formula & symmetry & method & result & experiment \\
\hline
RbSr3Br7 & C2/m & r2SCAN+rVV10 shifted to the HSE06 gap & refractive index n for 589 nm light polarised at 5° to the c axis 1.77; n(589 nm) nearly ⊥ bc 1.78; refractive index n$_b$ at 589 nm 1.80 & - \\
C4H6AgN3 & #122 & r2SCAN+rVV10 & avg. Bader vol. (Ag) 23.9 Å^3; avg. Bader vol. (C) 8.3 Å^3; avg. Bader vol. (N) 13.1 Å^3; avg. Bader vol. (H) 6.5 Å^3 & - \\
ZnCoF$_5$ & P2$_1$/c & r2SCAN+U & hole effective mass along [010] 5.8 m_e; hole effective mass at 10° from the normal to the bc plane 15 m_e; hole effective mass at 10° from the c axis 50 m_e & - \\
La$_4$Pb$_3$ & I$\bar{4}$3d & r²SCAN & ω$_p$ 0.52 eV; RMS Fermi velocity 3.17 ×10⁵ m/s; electrical resistivity times electron MFP 682 ×10⁻¹⁶ Ω m² & - \\
Tl$_6$MoBr$_{12}$ & P$\bar{1}$ & r2SCAN+rVV10 & ΔE$_f$ -0.8 eV/atom & - \\
K$_3$YIn$_2$O$_6$ & C2/m & r²SCAN & avg. Bader vol. (K) 17.6 Å^3; avg. Bader vol. (Y) 12.5 Å^3; avg. Bader vol. (In) 12.4 Å^3; avg. Bader vol. (O) 14.9 Å^3 & - \\
MgCu2In & Fm-3m & r²SCAN & absorption cross section per unit volume of a small sphere in water from 400 to 700 nm 9.0 μm²/μm³; absorption cross section per unit volume of a small sphere in water from 700 to 1350 nm 6.9 μm²/μm³ & - \\
MgMoB4 & P6/mmm & r²SCAN & interband imaginary permittivity ε″ at 3 eV 12; interband imaginary permittivity ε″ at 5 eV 7.5 & - \\
CrFeIr$_6$ & P4/mmm & r²SCAN & ΔE$_f$ -0.2 eV/atom & - \\
Sr6Fe(CN2)2N3 & P21212 & HSE & calculated minimum direct band gap 1.68 eV & - \\
K$_4$(O$_2$)$_6$Cl & Im$\bar{3}$ & r²SCAN & onset of opposite-spin states below the top of the valence band 0.01 eV; conduction band edge splitting ΔE$_c$ between spin channels 0.09 eV & - \\
Ag$_7$TaS$_6$ & Cm & r²SCAN & volume per atom 21 Å^3/atom & Ag7TaS6 (Pc): volume 20.77 Å³/atom (diffraction) \\
Cu2MnCr3O8 & R-3m & HSE & maximum absolute local magnetic moment on Mn (atomic-sphere integration) 2.92 Bohr magnetons; maximum absolute local magnetic moment on Cr (atomic-sphere integration) 2.46 Bohr magnetons; maximum absolute local magnetic moment on Cu (atomic-sphere integration) 0.48 Bohr magnetons & - \\
BaSrMgAsP & Cmc2$_1$ & r2SCAN+rVV10 & principal EFG component V$_{zz}$ at the Ba site 9.56 ×10²¹ V/m²; η of the EFG at Ba 0.60; unsigned quadrupole coupling constant (QCC) of Ba 54.6 MHz; highest NQR transition frequency for Ba 28.9 MHz; principal EFG component V$_{zz}$ at the Sr site 4.97 ×10²¹ V/m²; η of the EFG at Sr 0.20 & - \\
Nb$_{12}$Sn$_3$Bi & Pmmm & r²SCAN & mean net atomic charge of Nb from Bader analysis 0.32 e; mean net atomic charge of Sn from Bader analysis -0.96 e; mean net atomic charge of Bi from Bader analysis -1.02 e & - \\
C$_{14}$H$_6$Cl$_2$F$_4$N$_6$ & P2$_1$/c & r2SCAN+rVV10 & m$_e$* (6° from c*) 12 m_e; electron m* (∥ b) 14 m_e; effective mass m$_n$* for electrons 6° away from the a axis 39 m_e & - \\